DFT results

Within GGA-PBE, a film with its surfaces parallel to the (010) planes of BaSr (thickness ≈ 13 Å, indexed as {110} in the underlying cubic cell) is found to have a work function of 2.55 eV. ScCu2AlO4(11-20) (space group P-3m1) (slab thickness = 6.0 Å) was studied in DFT-LDA, where its electron affinity equals 2.86 eV. TaNbC2 (space group P-6m2) was studied in GGA-PBE, where its lowest optical phonon at the zone centre (negative if imaginary) equals 109.6 cm⁻¹. Within DFT-LDA, MnNiAl2 (space group P4/mmm) is found to have a net magnetic moment of 0.48 μB per atom. In experiments on Ni0.5Mn0.5Al (alloy, Pm-3m), the saturation moment per atom is 0.385 μB (4 K, vibrating sample magnetometry). NiAs-type NiSe(10-10) (slab thickness = 15.8 Å) was studied in r²SCAN, where its work function equals 5.21 eV. TaMoS4 (space group C2/m) was studied in PBE+D3(BJ), where its volume equals 18.0 Å³ per atom. A neutral In vacancy defect in Al3In (space group I4/mmm) (36-atom supercell) was studied in r²SCAN, where its density of states within about 0.4 eV of the Fermi level equals 0.427 states/eV per atom. Within DFT-LDA, a neutral In vacancy defect (next to 1 As and 3 P) in In2Al2PAs3 (space group R3m) (32-atom supercell) is found to have a mean outward shift of the defect site's first shell of neighbours of -0.228 Å and a largest shift of a host atom of 0.253 Å. P-site Ge (site 3 of 3) in Ga4Al2P3As3 (space group P3m1) (1/9 substitution) was studied in rSCAN (remark: doubtful), where its net spin moment of the cell equals 0.249 μB and its largest spin moment on one atom equals 0.019 μB. GaAlN2(11-20) (space group P3m1) (slab thickness = 7.9 Å) was studied in HSE06@PBE, where its electron affinity equals 3.30 eV. Within GGA-PBE, In2SiGeO7 (space group Cm) is found to have a mean electron effective mass of 0.29 electron masses. Within HSE06@PBE, a freestanding sheet of Ga2Te2ClI (space group P2/m) (1-layer slab) is found to have a calculated smallest direct gap of 2.744 eV.